Simulation summary

1. ZrMn₆Ga₂Sn₄ (P6/mmm): r2SCAN E_form -0.2 eV per atom
2. Mg₂ZnP₂ (Ibca), light: 638, lifetime: 1, gap: HSE06, bands: semilocal: HSE06, without spin-orbit coupling calculated bandgap of the PV cell absorber 1.91 eV
3. VReOF₅·4H₂O (P2₁): r2SCAN+U+rVV10 incompressibility 36 GPa
4. Na₃FeO₃ (P2₁/c): r2SCAN+U incompressibility 67 GPa
5. ZrTa₂B₆(101̄2) (P6/mmm): r2SCAN E_vac − EF 4.1 eV
6. Na₈As₂Te (R3̄m): r2SCAN total magnetic moment per atom 0.0 Bohr magnetons per atom
7. Sb₆O₁₃ (Imm2): HSE06 calculated Eg (direct) 3.73 eV
8. KSi3As3 (Pbam): r2SCAN total magnetic moment per atom 0.0 Bohr magnetons per atom
9. orthorhombic PbO: r2SCAN+rVV10 E_form -1.3 eV per atom [lab value: formation enthalpy -218.1 kJ/mol (massicot, 298.15 K)]
10. Sr₃Ta₂O₇ (I4/mmm): r2SCAN total magnetic moment per atom 0.0 Bohr magnetons per atom
11. Cs₂Th₂Te₅ (Cmce): r2SCAN+rVV10 density ρ 6.46 g/cm3, decomposition energy ΔEd (compound minus competing phases) -26 meV per atom, cohesive energy per atom 4.45 eV per atom
12. Ti₄CN₂ (Cmcm): r2SCAN incompressibility 250 GPa
13. Cu₃Mn₃O₈ (P4₃2₁2): r2SCAN+U density ρ 5.61 g/cm3, decomposition energy ΔEd (compound minus competing phases) 9 meV per atom
14. NaIn₈ (I4/mmm): r2SCAN calculated Eg 0.0 eV
15. K2Pb2O3 (I213): r2SCAN+rVV10 average volume per atom 21 Å^3/atom [lab value: volume 21.31 Å³/atom (diffraction)]
16. Na₃BiO₄ (P2/c), light: sun, lifetime: 1, gap: G0W0, bands: semilocal: a photovoltaic cell's simulation (drift-diffusion, with G0W0's gap and AMSET on r2SCAN's bands) η_cell under solar irradiation 0.87 %, Voc (solar illumination) 2.32 V, short-circuit current per unit incident power under solar illumination 5 mA/W, fill factor (FF) under sunlight 72 %
17. Ba₆Pd₃Au (P2₁/m): r2SCAN total magnetic moment per atom 0.0 Bohr magnetons per atom
18. C₁₃H₇NF₄ (P1̄): G₀W₀@r2SCAN, before the exciton calculated Eg (G0W0, no excitonic correction) 4.71 eV
19. CaZnOS (P6₃mc), gap: HSE06, wavelength: 589, thickness: 500: r2SCAN with independent particles and HSE06's gap spread of the absorption onset energy E_onset between polarisations 0.21 eV, absorption coefficient at 589 nm 0.00 per μm, maximum theoretical power conversion efficiency (PCE) of a solar absorber layer 500 nm thick 0.0 %, high-frequency dielectric constant ε∞ in the independent-particle approximation 4.35, Abbe number 24.4
20. calcite-type InBO3 (R-3c): r2SCAN+rVV10 density ρ 5.54 g/cm3, decomposition energy ΔEd (compound minus competing phases) -93 meV per atom, cohesive energy per atom 5.84 eV per atom
21. rutile TiO2 (P42/mnm): r2SCAN+U+rVV10 density ρ 4.26 g/cm3, decomposition energy ΔEd (compound minus competing phases) 5 meV per atom [lab value: density 4.28 g/cm³ (rutile)]
22. Li₃WO₄ (P1̄): r2SCAN average volume per atom 9 Å^3/atom
23. Pd2SeI2 (I41/amd), start: r²SCAN: G₀W₀@r2SCAN smallest direct quasiparticle gap from G0W0 on top of r2SCAN 1.74 eV, G₀W₀/r²SCAN gap difference Eg(direct) − Eg(fundamental) 0.24 eV
24. CuInTeS (I2₁2₁2₁): r2SCAN+rVV10 E_form -0.4 eV per atom